Computed values

We ran PBE on La₂Ag₄ZnGa (No. 166) and found that its density of states within about 0.2 eV of the Fermi level is 0.549 states/eV per atom.

When ordered In₀.₆Ga₀.₄Sb (No. 160) ((0001) plane strained biaxially by +0.75%) is calculated with PBEsol (remark: doubtful), the density of states within about 0.2 eV of the Fermi level is 0.036 states/eV per atom.

When In₂GaAlSe₆ (No. 146) (+2.25% [0001] uniaxial strain) is calculated with PBEsol (remark: doubtful), the density of states within about 0.2 eV of the Fermi level is 0.015 states/eV per atom.

We ran rSCAN on AgCrTe2 (P-3m1) and found that its density of states within about 0.2 eV of the Fermi level is 0.266 states/eV per atom, its mean Fermi velocity is 4.317 10⁵ m/s, its spin polarisation near the Fermi level is 63.42 % and its largest spin moment on one atom is 3.428 μB.

When L11 CoPt (R-3m) is calculated with r²SCAN, the density of states within about 0.2 eV of the Fermi level is 0.867 states/eV per atom, the mean Fermi velocity is 4.501 10⁵ m/s, the spin polarisation near the Fermi level is -62.24 % and the largest spin moment on one atom is 2.067 μB. Measurements on CoPt (P4/mmm) find an ordered moment of 1.7 μB (powder, for Co, neutron diffraction).

We ran LAK on WGeSi (No. 63) (remark: doubtful) and found that its density of states within about 0.2 eV of the Fermi level is 0.088 states/eV per atom.

We ran LDA on ordered In₂S₁.₅Te₁.₅ (No. 71) (external pressure of 2 GPa) and found that its density of states within about 0.2 eV of the Fermi level is 0.434 states/eV per atom.

When B20 MnSi (P213) (-1.5% biaxial strain in the (001) plane) is calculated with LDA, the density of states within about 0.2 eV of the Fermi level is 0.946 states/eV per atom, the spin polarisation near the Fermi level is -8.27 % and the largest spin moment on one atom is 0.628 μB. As measured, unstrained MnSi (cubic B20, P213) has an ordered moment of 0.4 μB (for Mn, helimagnetic ordered state).

When Pd₃Cu (No. 65) ((001) plane strained biaxially by +1.6%) is calculated with PBEsol, the density of states within about 0.2 eV of the Fermi level is 1.128 states/eV per atom, the mean Fermi velocity is 3.334 10⁵ m/s and the mean in-plane stress, positive in tension is 4.947 GPa.

We ran PBE on Eu2AgCuP2 (P-6m2) (remark: doubtful) and found that its density of states within about 0.2 eV of the Fermi level is 0.127 states/eV per atom and its spin polarisation near the Fermi level is 79.68 %.

We ran PBE on Pt3CoSi4 (Pm) and found that its density of states within about 0.2 eV of the Fermi level is 0.266 states/eV per atom.

When ordered MnS₀.₅Se₀.₅ (No. 187) (-1% [1-100] uniaxial strain) is calculated with PBEsol (remark: doubtful), the density of states within about 0.2 eV of the Fermi level is 0.223 states/eV per atom.

We ran SCAN on Sn4Ge3 (C2/m) and found that its density of states within about 0.2 eV of the Fermi level is 0.441 states/eV per atom.

We ran PBEsol on Ta₅Al₂C₃ (No. 166) (same cell size and shape as Hf₅Al₂C₃) and found that its density of states within about 0.2 eV of the Fermi level is 0.399 states/eV per atom.

When WNbS₃Se (No. 156) is calculated with r²SCAN, the density of states within about 0.2 eV of the Fermi level is 0.439 states/eV per atom.

When Pb₂RuNbO₆ (No. 123) ((001) plane strained biaxially by -2%) is calculated with PBE, the density of states within about 0.2 eV of the Fermi level is 0.256 states/eV per atom, the spin polarisation near the Fermi level is -45.65 %, the largest spin moment on one atom is 0.830 μB, the energy relative to the unstrained cell is 13.31 meV/atom and the mean in-plane stress, positive in tension is -8.074 GPa.

We ran PW91 on Tc (No. 225) and found that its density of states within about 0.2 eV of the Fermi level is 1.132 states/eV per atom, its mean Fermi velocity is 6.713 10⁵ m/s, its shear modulus (Hill average) is 138.6 GPa, its Young's modulus (Hill average) is 359.4 GPa, its elastic constant C11 is 429.1 GPa and its elastic constant C12 is 226.7 GPa. When Tc (hcp, P63/mmc) is measured, the shear modulus is 124 GPa (polycrystal, 78 K) and the Young's modulus is 318 GPa (polycrystal, 298 K).

We ran rev-vdW-DF2 on a nanosheet of HfZr₂Se₅Te (remark: doubtful) and found that its density of states within about 0.2 eV of the Fermi level is 0.139 states/eV per atom.

When MoCu₃ (No. 187) is calculated with PBE, the density of states within about 0.2 eV of the Fermi level is 0.658 states/eV per atom and the mean Fermi velocity is 5.046 10⁵ m/s.

We ran PBEsol on Cu3SiTe (Pmmm) and found that its density of states within about 0.2 eV of the Fermi level is 0.508 states/eV per atom.

We ran WC on B2 CoFe (No. 221) (-1% [110] uniaxial strain) and found that its density of states within about 0.2 eV of the Fermi level is 0.726 states/eV per atom, its mean Fermi velocity is 3.435 10⁵ m/s, its spin polarisation near the Fermi level is -60.13 % and its largest spin moment on one atom is 2.784 μB. In the lab, unstrained CoFe (CuZn type, Pm-3m) shows an ordered moment of 3 μB (for Fe, ordered state).

We ran LDA on CsBi₂ (No. 227) (remark: doubtful) and found that its density of states within about 0.2 eV of the Fermi level is 0.705 states/eV per atom.

We ran PBE on A15 V₃Pb (No. 223) (-1.6% [111] uniaxial strain) and found that its density of states within about 0.2 eV of the Fermi level is 1.346 states/eV per atom, its energy relative to the unstrained cell is 0.200 meV/atom and its uniaxial stress, positive in tension is -0.603 GPa.

We ran PBEsol on Heusler Co₂MnGa (No. 225) (external pressure of 4 GPa) and found that its density of states within about 0.2 eV of the Fermi level is 0.525 states/eV per atom, its mean Fermi velocity is 2.047 10⁵ m/s, its spin polarisation near the Fermi level is 78.74 %, its largest spin moment on one atom is 2.629 μB, its Drude plasma energy (mean over directions) is 2.174 eV and its resistivity times mean free path, ρλ (mean over directions) is 26.28 10⁻¹⁶ Ω m². In the lab, Co2MnGa (L21, Fm-3m) at ambient pressure shows an ordered moment of 3 μB (for Mn).

We ran LDA on CuSnO₂ (No. 99) and found that its density of states within about 0.2 eV of the Fermi level is 0.431 states/eV per atom and its mean Fermi velocity is 3.379 10⁵ m/s.

When In₂BAlSbAs₃ (No. 8) is calculated with PBEsol, the density of states within about 0.2 eV of the Fermi level is 0.109 states/eV per atom.

We ran r²SCAN+rVV10 on PbGeSe₃ (No. 156) (+3% (0001) biaxial strain, out-of-plane dimension fixed) (remark: doubtful: it relaxed to a cell whose proportions differ from the given one's by over 8%) and found that its density of states within about 0.2 eV of the Fermi level is 0.339 states/eV per atom, its energy relative to the unstrained cell is 14.56 meV/atom and its mean in-plane stress, positive in tension is 2.857 GPa.

We ran SCAN on Li₄SnSiP₄ (No. 38) (external pressure of 6 GPa) and found that its density of states within about 0.2 eV of the Fermi level is 0.170 states/eV per atom.

We ran PBEsol on Ba₂BiNbO₆ (No. 123) (external pressure of 4 GPa) (remark: doubtful) and found that its density of states within about 0.2 eV of the Fermi level is 0.135 states/eV per atom.

We ran LDA (VWN) on MoRu₃ (No. 194) ((0001) plane strained biaxially by +3%) and found that its density of states within about 0.2 eV of the Fermi level is 0.994 states/eV per atom.

When WN (No. 194) is calculated with PBE, the density of states within about 0.2 eV of the Fermi level is 0.318 states/eV per atom.

We ran PBE on fluorite-type CoSi2 (Fm-3m) (+1.5% shear strain between [001] and [110]) and found that its density of states within about 0.2 eV of the Fermi level is 0.353 states/eV per atom, its mean Fermi velocity is 7.287 10⁵ m/s, its energy relative to the unstrained cell is 0.858 meV/atom and its shear stress is 1.421 GPa.